Sr<sub>2</sub>PtNSb [P4/mmm, #123], Pb on the Sb site, 1 out of 6
functional: DFT-r2SCAN
density of states within about 0.4 eV of the Fermi level: 0.296 states/eV per atom

copper monoxide (CuO) [P4<sub>2</sub>/mmc, #131], Sn on the Cu site, 1 out of 16
functional: r²SCAN+rVV10
density of states within about 0.4 eV of the Fermi level: 0.567 states/eV per atom

Ti<sub>3</sub>MoCo<sub>2</sub>Si<sub>3</sub> [Amm2, #38]
functional: DFT (LDA)
density of states within about 0.4 eV of the Fermi level: 0.590 states/eV per atom

Hf3Si2 [P4/mbm], Mg substituting for Hf (4-fold site), 1 in 24
functional: DFT-HSE06
density of states within about 0.4 eV of the Fermi level: 0.471 states/eV per atom

Heusler TiCo2Al [Fm-3m]
functional: OFR2
density of states within about 0.4 eV of the Fermi level: 0.398 states/eV per atom
spin polarisation near the Fermi level: 84.03 %
largest spin moment on one atom: 0.646 μB
experiment: ordered moment = 0.35 μB (for Co)

Y<sub>4</sub>CNSe<sub>2</sub> [P2/m, #10], neutral Y self-interstitial, 32 atoms/cell
functional: SOGGA
density of states within about 0.4 eV of the Fermi level: 0.303 states/eV per atom

V2Ti2MoC5 [R3m]
functional: SG4
density of states within about 0.4 eV of the Fermi level: 0.452 states/eV per atom

Ca<sub>2</sub>Pt<sub>3</sub>InGa<sub>4</sub> [P-4m2, #115], neutral In on the Ca site, 30 atoms/cell
functional: DFT-r2SCAN
density of states within about 0.4 eV of the Fermi level: 0.416 states/eV per atom